When AlB2N3 [Cm] is calculated with HSE06@PBE, the calculated band gap is 4.11 eV.
We ran HSE06@PBE on the (010) surface plane of BiSeCl [Pnma] (thickness t = 6.2 Å) and found that its calculated band gap is 2.19 eV.
When an isolated sheet of Ga3Te2Se [C2/m] (2L) is calculated with PBE+D3(BJ), the mean distance to the nearest neighbour is 2.526 Å, the height between the outermost atoms is 12.83 Å and the mean spacing of the layers is 7.324 Å.
When neutral Sb on the Te site (Sb(Te)) (site 4 of 6) in a sheet of BiSb3Te6 (cell size N_atoms = 20) is calculated with SCAN, the work function is 5.01 eV.
We ran PBE+D3(BJ) on InGaSe2 [C2/m] and found that its bulk modulus is 29 GPa.
When the (10-10) surface plane of wurtzite ZnTe (thickness t = 7.4 Å) is calculated with PBEsol, the mean distance to the nearest neighbour is 2.562 Å, the distance between the film's outermost nuclei is 5.425 Å and the shortest distance between two atoms is 2.521 Å.
When B substituting for N (next to 4 Nb and 2 Ta) in TaNb3N4 [Fmm2] (25% B) is calculated with PBEsol, the lattice constant a is 5.733 Å, the lattice constant b is 5.982 Å, the lattice constant c is 10.31 Å, the mean distance from the doped site to its 6 nearest neighbours is 2.246 Å and the change in volume per atom is 3.874 %.
We ran PBEsol on a neutral Ga vacancy defect (Vac(Ga)) in zirconium gallium bismuth telluride Zr2GaBiTe2 [P-4m2] (cell size N_atoms = 24) and found that its mean outward shift of the defect site's first shell of neighbours is -0.026 Å and its largest shift of a host atom is 0.145 Å.
When the (11-20) surface plane of ordered SnS0.2Se0.8 [R-3m] (thickness t = 6.3 Å) is calculated with PBE, the work function is 4.11 eV.
We ran PBE+D3 on the (010) surface of GaAlN2 [Cm] (7.9 Å film) and found that its ionization energy is 5.73 eV.
When an isolated sheet of Ge2CO2 [I-4m2] (5L) is calculated with r2SCAN+D3(BJ), the mean distance to the nearest neighbour is 1.830 Å, the height between the outermost atoms is 28.38 Å and the mean spacing of the layers is 6.067 Å.
We ran PBE on the (111) surface plane of AuCu3-type ScIn3 (thickness t = 10.3 Å) and found that its work function is 4.05 eV.
When NiCu2 [Immm] is calculated with PBEsol, the lattice constant a is 2.492 Å, the lattice constant b is 3.525 Å, the lattice constant c is 7.483 Å, the density is 9.386 g/cm³, the mean distance to the nearest neighbour is 2.481 Å and the shortest distance between two atoms is 2.477 Å.
When the (001) surface of alpha-cristobalite SiO2 [P43212] (12.0 Å film) is calculated with MACE-MPA-0+D3(BJ) (machine-learned potential), the surface energy is 2.09 J/m2. Measurements on SiO2 (phase not stated) find a mean surface energy of 0.287 J/m².
We ran PBE on Y2GeSiO7 [Cm] and found that its lattice constant a is 6.984 Å, its lattice constant b is 9.151 Å and its lattice constant c is 4.907 Å.
When the (010) surface plane of CoPtGeSi [Pmc2_1] (thickness t = 18.1 Å) is calculated with r2SCAN+rVV10, the density of states within about 0.2 eV of the Fermi level is 0.289 states/eV per atom.
We ran PBE+D3(BJ) on an isolated sheet of hafnium zirconium sulfide Hf2ZrS6 [R-3] (1 ML) and found that its cleavage energy is 0.39 J/m2.
When the (110) surface plane of L10-ordered MnGa (thickness t = 11.3 Å) is calculated with PW91, the density of states within about 0.2 eV of the Fermi level is 0.604 states/eV per atom, the spin polarisation near the Fermi level is 4.51 % and the largest spin moment on one atom is 2.697 μB.
We ran PBEsol on isoferroplatinum (Pt3Fe) (remark: not the ground state) and found that its density of states within about 0.2 eV of the Fermi level is 1.143 states/eV per atom, its mean Fermi velocity is 2.971 10⁵ m/s, its spin polarisation near the Fermi level is -40.50 % and its largest spin moment on one atom is 3.144 μB. As measured, it has an ordered moment of 3.3 μB (for Fe, neutron diffraction).
We ran PBE on substitutional Mo on the In site (Mo(In)) in rh-In2O3 (1 out of 12) and found that its lattice constant a is 5.582 Å, its lattice constant c is 14.73 Å, its mean distance from the doped site to its 6 nearest neighbours is 2.102 Å and its change in volume per atom is -0.223 %.
We ran LDA on Zr3CN2 [P-3m1] (remark: doubtful: it includes the strain energy of another functional's geometry) and found that its formation energy is -1.85 eV/atom.
When a neutral Se vacancy defect (Vac(Se)) (site 5 of 5) in ordered W0.75Mo0.25S0.75Se1.25 [P3m1] (cell size N_atoms = 36) is calculated with HSE06@PBE, the calculated gap between filled and empty levels is 0.652 eV.
When the (010) surface plane of tantalum tungsten silicide TaW3Si8 [Cmmm] (thickness t = 11.8 Å) is calculated with PBE, the density of states within about 0.2 eV of the Fermi level is 0.427 states/eV per atom.
We ran PET-OMat-S (machine-learned potential) on the (010) surface of Ca2Ge [Pnma] (7.2 Å film) and found that its surface energy is 0.71 J/m2.
When a sheet of Hf2ZrSe6 [C2/m] (2 layers) is calculated with PBE0@PBE, the calculated smallest direct gap is 2.051 eV.
When intermetallic SrPdCdGa2 [P4/nmm] is calculated with PBEsol (remark: doubtful), the density of states within about 0.2 eV of the Fermi level is 0.492 states/eV per atom.
When a neutral Ba interstitial in Ba3Si4 [P42/mnm] (28-atom cell) is calculated with PBEsol, the largest shift of a host atom is 1.470 Å.
We ran PBEsol on Ag substituting for Ti (6-fold site) in ZrTiCu2 [Cm] (16.7% Ag) and found that its lattice constant a is 6.203 Å, its lattice constant b is 8.246 Å, its lattice constant c is 4.921 Å, its mean distance from the doped site to its 6 nearest neighbours is 2.710 Å and its change in volume per atom is -0.031 %.
We ran rev-vdW-DF2 on a sheet of GeCrTe3 [R-3] (2 layers) and found that its electron affinity is 4.86 eV.
We ran PBE on a neutral Zr vacancy in Ruddlesden-Popper Ba2ZrO4 [I4/mmm] (35-atom cell) and found that its calculated widest gap near the Fermi level is 3.566 eV and its calculated gap between filled and empty levels is 0.000 eV.
We ran PBEsol on rock salt LiF and found that its lattice constant a is 4.008 Å, its density is 2.676 g/cm³, its mean distance to the nearest neighbour is 2.004 Å and its mean distance from Li to its 6 nearest neighbours is 2.004 Å. When LiF (Fm-3m) is measured, a = 4.02 Å and the density is 2.6 g/cm³ (single crystal, 293 K).
When the (100) surface plane of gallium aluminum phosphide GaAl2P3 [Imm2] (thickness t = 7.7 Å) is calculated with HSE06@PBE, the calculated band gap is 2.09 eV.